Calculated properties

Formula; Symmetry; System; Theory; Result; measured
Sb4Se3Te3; Pm; -; GLLB-SC; computed lowest direct bandgap 0.392 eV; -
Ni2AlAs; Pmn21; (100) surface, 10.6 Å film; PBE; vacuum work function 4.7 eV; -
Ag10SbPS8; Cm; neutral interstitial Cu, 40 atoms/cell; r2SCAN; "net spin magnetic moment per cell 1 μB; maximum spin magnetic moment on a single atom 0.127 μB"; -
AlTaN2O; Cc; (010) facet, 12.2 Å thick; PBE; ionization potential 5.1 eV; -
rock-salt InN; Fm-3m; (001) surface, 7.0 Å film; PBEsol; vacuum work function 4.3 eV; -
B2 RuTi; Pm-3m; (110) surface, 10.9 Å film; revPBE; mean density of states in a window of roughly ±0.2 eV centred on E_F 0.691 states/eV per atom; -
3R-MoSe2; -; sheet, 2 monolayers; vdW-DF-C09; computed energy band gap 1.1 eV; MoSe2 (3-layer polytype, R3m): optical gap 1.51 eV (nanostructure, 2 layers, photoluminescence)
Sn2PtSSe5; Cm; sheet, 1 layer; PBE; computed energy band gap 1.5 eV; -
rock-salt PbTe; Fm-3m; (110) surface, 13.9 Å film; PBE; ionization potential 4.8 eV; PbTe (Fm-3m): ionisation energy 5 eV (photoemission threshold)
InAlBAs3; P3m1; (11-20) facet, 3.9 Å thick; PBE; computed lowest direct bandgap 1.469 eV; -
In8As3PSb4; P3m1; -; PBEsol; volume per atom 31 Å^3/atom; -
ZrNbCN; R3m; B substituting for C, 25% B-doped; PBE; mean density of states in a window of roughly ±0.4 eV centred on E_F 0.326 states/eV per atom; -